DFT results

When the (110) surface of V-Mo-Rh compound V3Mo2Rh (P4/mmm, tetragonal) (4.3 Å thick) is calculated with LDA, the calculated band gap is 0.00 eV.
We ran r2SCAN+rVV10 on Ag_Pd^{0} (site 4 of 4) in Pt-Pd-Ag compound Pt2Pd9Ag (P4/mmm, tetragonal) (24-atom host supercell, chemical potentials taken from the elemental phases) and found that its defect formation energy is -0.07 eV.
When TaTi2Sn2Se10 (C2/m) is calculated with r2SCAN+D3(BJ), the calculated band gap is 0.00 eV.
When B_C^{0} in YPdBC (P4/nmm, tetragonal) (32-atom host supercell, chemical potentials taken from the elemental phases) is calculated with HSE06 (remark: doubtful: it includes the strain energy of another functional's geometry), the defect formation energy is 1.25 eV.
When Mg2Cd3SeSTe3 (C2221, orthorhombic) is calculated with PBEsol, the hole mass (harmonic mean over directions) is 0.305 m_e and the energy of mixing from Mg2Cd3Se2Te3 and Mg2Cd3S2Te3 in the I-4m2 structure is 0.275 meV/atom.
When Heusler TiPd2Al is calculated with BEEF-vdW, the density of states within about 0.4 eV of the Fermi level is 0.796 states/eV per atom.
Experimentally, WP2 (C2/m) has a = 8.49, b = 3.162, c = 7.456 Å (alpha, monoclinic OsGe2-type, single crystal, single-crystal X-ray diffraction, on the paper's own axes). When α-tungsten diphosphide is calculated with r²SCAN, the lattice constant a is 8.485 Å, the lattice constant b is 3.191 Å and the lattice constant c is 7.471 Å.
We ran PET-OMAD-S (machine-learned potential) on Sb_In^{0} in In2SbBi (P-4m2, tetragonal) (32-atom host supercell, chemical potentials taken from the elemental phases) and found that its defect formation energy is 0.75 eV.
When the (10-11) surface of Ni-Cu-Sn compound Ni2CuSn4 (R-3m, rhombohedral) (7.1 Å thick) is calculated with PBEsol, the density of states within about 0.2 eV of the Fermi level is 0.465 states/eV per atom.
We ran HSE06 on the (11-20) surface of gallium aluminum phosphide (GaAlP2) (R-3m, rhombohedral) (9.6 Å thick) and found that its ionization potential is 5.56 eV.
We ran r²SCAN on the Ag-Pd-Al compound Ag5PdAl (P1, triclinic) and found that its energy of formation is -0.11 eV per atom.
When LaY3Po4 (Pm-3m, cubic) is calculated with PBEsol, the bulk modulus is 57 GPa.
We ran HSE06 on the Rh-Ni-Cu compound RhNiCu2 (C2/m, monoclinic) and found that its density of states within about 0.2 eV of the Fermi level is 0.586 states/eV per atom and its mean Fermi velocity is 4.679 10⁵ m/s.
When the (010) surface of strontium aluminum silicide (Sr3Al2Si2) (Immm, orthorhombic) (4.8 Å thick) is calculated with PET-OMat-S (machine-learned potential), the surface energy is 0.55 J/m².
We ran HSE03 on the (10-10) surface of niobium chromium phosphide (NbCrP) (P-62m, hexagonal) (5.5 Å thick) and found that its calculated band gap is 0.00 eV.
When the (11-20) surface of KPF6 (potassium hexafluorophosphate) (R-3, rhombohedral) (7.3 Å thick) is calculated with HSE06, the ionization potential is 10.94 eV.
When the La-Pd-Zn compound La4PdZn (P4/mcc, tetragonal) is calculated with PBEsol, the density of states within about 0.4 eV of the Fermi level is 1.339 states/eV per atom, the shear modulus (Hill average) is 10.15 GPa, the Young's modulus (Hill average) is 28.24 GPa, the elastic constant C11 is 67.57 GPa, the elastic constant C12 is 51.82 GPa and the elastic constant C13 is 34.32 GPa.
We ran PBEsol+DMFT on La_Co^{0} in calcium lanthanum cobalt phosphide (CaLaCo4P4) (P4/mmm, tetragonal) (cell size N_atoms = 40) and found that its largest lasting moment of a d shell in the paramagnet is 0.365 μB and its largest instantaneous moment of a d shell is 1.407 μB.
We ran HSE06 on iridium palladium silicide (IrPdSi2) (P21/m, monoclinic) and found that its density of states within about 0.2 eV of the Fermi level is 0.138 states/eV per atom.
We ran r²SCAN on a (11-20) film of K2CuCoH6 (about 11 Å thick (on the ordered crystal's own axes), with Cl for the outermost H) and found that its ionization potential is 5.44 eV.
We ran evGW0@r2SCAN on potassium iridium sulfide (KIrS2) (R-3m, rhombohedral) and found that its calculated widest gap near the Fermi level is 2.190 eV and its calculated gap between filled and empty levels is 2.190 eV.
We ran PBEsol+D3 on Se_S (site 4 of 5) in Ga8Te3S5 (P1, triclinic) (1 in every 10 substituted) (remark: doubtful: it includes the strain energy of another functional's geometry) and found that its substitution energy is 0.24 eV.
When the Dy-Ag-Cu compound DyAgCu4 (F-43m, cubic) is calculated with PBEsol, the largest spin moment on one atom is 4.769 μB.
When Fe_Mg in geikielite (magnesium titanate) (1 in every 8 substituted) is calculated with HSE06 (remark: doubtful: it includes the strain energy of another functional's geometry), the substitution energy is 2.68 eV.